formula, space group, case, theory, remark, result, experiment
1T-TiTe2, P-3m1, +0.5% uniaxial strain along [1-100], HSE06+D3(BJ), -, volume 24.5 Å³ per atom, unstrained TiTe2 (P-3m1): volume 26.76 Å³/atom (diffraction)
FeCr2S4, C2/m, at a pressure of 3 GPa, r²SCAN, -, density of states within about 0.2 eV of the Fermi level 0.564 states/eV per atom, -
Ti2VIr2CuGa2, P-4m2, -, MACE-MPA-0 (machine-learned potential), without LO-TO splitting, top optical phonon 261 cm⁻¹, -
Ca3YLu2Rh6, Cmmm, -, r²SCAN, -, volume 19.4 Å³ per atom, -
CaBi2SnO6, R3, -, HSE06, -, calculated band gap 4.19 eV, -
NbMn4Cd, F-43m, -, MS-B86bl, -, calculated band gap 0.00 eV, -
ordered In0.25Al0.75P0.75As0.25, Pmm2, at a pressure of 4.5 GPa, r²SCAN+D4, -, lowest optical phonon at the zone centre (negative if imaginary) 71.80 cm⁻¹; mean electronic relative permittivity 7.911; long-wavelength refractive index (mean over directions) 2.813, -
GeTe2, Pbcn, -, r²SCAN, -, volume 31.1 Å³ per atom, -